K₂Sn₂Se₅S (P1, #1); evGW@r²SCAN; calculated minimum direct band gap 3.012 eV
magnesium boron nitride (Mg₃BN₃) (P6₃/m, #176); WC; calculated minimum direct band gap 2.435 eV
InAl₃Sb₂P₂ (P3m1, #156); HSE06; calculated minimum direct band gap 0.822 eV
GaAlAsSb (P3m1, #156); r²SCAN; calculated minimum direct band gap 0.693 eV
BN (Fmm2); HSE06; calculated minimum direct band gap 5.921 eV; vs experimental value: BN (hexagonal (layered), P63/mmc): smallest direct gap 6.42 eV (film, 300 K, photocurrent excitation spectroscopy)
NaHSe (P21/m); HSE06; calculated minimum direct band gap 3.506 eV
InGa2AlAs4 (P3m1); PBE0; calculated minimum direct band gap 1.737 eV
CsPbTlCl₆ (P312, #149), (112̄0) plane strained biaxially by +1%; mBEEF; calculated minimum direct band gap 2.476 eV
germanium disulfide (GeS₂) (I4̄2d, #122), under uniaxial strain of -1.2% in the [110] direction; HSE06; calculated minimum direct band gap 3.978 eV; elastic strain energy 0.238 meV atom⁻¹; uniaxial stress (tension positive) -0.254 GPa
Pb₃SiO₈ (Cmmm, #65); HSE06; calculated minimum direct band gap 0.350 eV
BaPbLu₄O₈ (Amm2, #38), (001) plane strained biaxially by -3%; r²SCAN; calculated minimum direct band gap 3.437 eV
barium triselenide (BaSe₃) (P4̄2₁m, #113), under uniaxial strain of +3.6% in the [100] direction; PBEsol; calculated minimum direct band gap 0.861 eV; vs experimental value: unstrained BaSe3 (P-421m): smallest direct gap 1.7 eV (powder, optical absorption edge)